Computed values

SnSi<sub>5</sub> (space group P2<sub>1</sub>/m); PBEsol; formation energy from the elements 0.07 eV per atom
CaZnC2O6 (space group R-3), Ga substituting for C, 1 in 8; PW91 (remark: doubtful: it includes the strain energy of another functional's geometry); substitution energy E<sub>sub</sub> 2.83 eV
(311) diamond cubic Si surface, 9.8 Å thick hydrogen-passivated film; PBE; ionisation energy 5.00 eV
MoWS<sub>2</sub>Se<sub>2</sub> (space group P3m1), As<sub>Se</sub> defect (site 1 of 4), 1/16 substitution; GFN1-xTB (tight binding); theoretical largest gap near E<sub>F</sub> 1.046 eV; theoretical E<sub>LUMO</sub> − E<sub>HOMO</sub> 0.000 eV [measured: MoWS2Se2 (alloy, P63/mmc): optical gap = 1.74 eV (nanostructure, UV-Vis absorbance)]
corundum-type In<sub>2</sub>O<sub>3</sub>; CHGNet 0.3.0 (machine-learned potential); V/N 13.3 A^3/atom [measured: volume = 12.61 Å³/atom (diffraction)]
WMo6 (space group C2/m); PBE; shortest nearest-neighbor distance 2.737 Å
(100) TiGeO<sub>4</sub> surface (space group Pmn2<sub>1</sub>), 7.3 Å thick film; PBE (remark: doubtful: it includes the strain energy of another functional's geometry); surface energy per unit area 1.67 J/m²
W3MoSe8 (space group Pmm2), neutral Se vacancy (site 4 of 4), 24-atom cell; rev-vdW-DF2; average outward breathing displacement of the defect's nearest neighbours -0.056 Å; maximum change in position of a host atom 0.071 Å
3C-GaP, Se<sub>P</sub> defect, 1/16 substitution; PET-MAD-S 1.6 (machine-learned potential); substitution energy E<sub>sub</sub> -0.04 eV
PbGeSi<sub>14</sub> (space group P-42m), neutral Si<sub>i</sub> defect, periodic cell with 32 atoms; PBE; theoretical E<sub>LUMO</sub> − E<sub>HOMO</sub> 0.124 eV
(0001) Pt<sub>3</sub>Mg<sub>2</sub>O<sub>8</sub> surface (space group R-3m), 4.8 Å thick film; PBE; ionisation energy 4.50 eV
(100) PdCoGe surface (space group P4/nmm), 8.9 Å thick film; PET-OMat-S (machine-learned potential); surface energy per unit area 1.47 J/m²